Ga<sub>4</sub>Ni<sub>2</sub>HfLu (Amm2); MACE-MPA-0 (machine-learned potential); wavenumber of the lowest-lying optical phonon at the Brillouin zone centre (negative if imaginary): 82.81 cm⁻¹
MoVN<sub>2</sub> (P-6m2); TM; formation enthalpy: -0.87 eV atom⁻¹
BiPd<sub>2</sub>Te (P-6m2), under uniaxial strain of -2.4% in the [1-100] direction; MS-PBEl; mean density of states in a window of roughly ±0.2 eV centred on E<sub>F</sub>: 0.497 states/eV per atom; average Fermi velocity: 6.136 10⁵ m/s
CdAu<sub>2</sub>GeSe<sub>2</sub>Te<sub>2</sub> (Fmm2); OFR2 (remark: doubtful: it includes the strain energy of another functional's geometry); formation enthalpy: -0.13 eV atom⁻¹
C4H3FeO4P (Cc); rVV10; atomic volume: 13.4 Å³ per atom [expt.: volume 14.06 Å³/atom (123 K, diffraction)]
PdAs<sub>2</sub>O<sub>6</sub> (P-31m), biaxial ε<sub>∥</sub> = +0.5%, (10-10) plane; GGA-PBEsol; atomic volume: 10.7 Å³ per atom
SiGe<sub>8</sub>C (R3m); DFT-LDA (remark: doubtful: it includes the strain energy of another functional's geometry); formation enthalpy: 0.29 eV atom⁻¹
Sn<sub>4</sub>Ni<sub>3</sub> (C2/m), under uniaxial strain of -2.4% in the [100] direction; HSE (remark: doubtful: the average over energy may be far from the value at the Fermi level itself, and can even change the other way); mean density of states in a window of roughly ±0.2 eV centred on E<sub>F</sub>: 0.314 states/eV per atom
KGeBi (P6<sub>3</sub>mc); r²SCAN; atomic volume: 34.2 Å³ per atom
ordered NbS<sub>0.5</sub>Se<sub>0.5</sub>Te (P3m1); r²SCAN; mean density of states in a window of roughly ±0.4 eV centred on E<sub>F</sub>: 0.729 states/eV per atom
NbCu2CoAl2 (Pmma), +2% uniaxial strain along [010]; HSE; calculated band gap E<sub>g</sub>: 0.00 eV
TaRu (P4/mmm); GGA-PBEsol; mean density of states in a window of roughly ±0.2 eV centred on E<sub>F</sub>: 0.992 states/eV per atom; average Fermi velocity: 4.945 10⁵ m/s
GePtS<sub>2</sub>Te<sub>2</sub> (P-3m1); r2SCAN+rVV10; calculated density: 7.426 g/cm3; mean nearest-neighbour distance: 2.620 Å; lattice parameter a: 3.852 Å; c-axis length: 10.22 Å; mean Pt-site bond distance (CN = 6): 2.660 Å
Ni<sub>2</sub>YMg (P6<sub>3</sub>/mmc); r²SCAN; calculated density: 5.603 g/cm3; mean nearest-neighbour distance: 2.666 Å; lattice parameter a: 4.373 Å; c-axis length: 8.256 Å; mean Ni-site bond distance (CN = 11): 2.792 Å
H<sub>4</sub>GeNCl<sub>3</sub> (R3); rev-vdW-DF2; formation enthalpy: -0.75 eV atom⁻¹
Al<sub>5</sub>Ru<sub>2</sub>Ti (P2/m), with the lattice vectors of TiNi<sub>2</sub>Al<sub>5</sub>; GGA-PBEsol; mean density of states in a window of roughly ±0.2 eV centred on E<sub>F</sub>: 0.724 states/eV per atom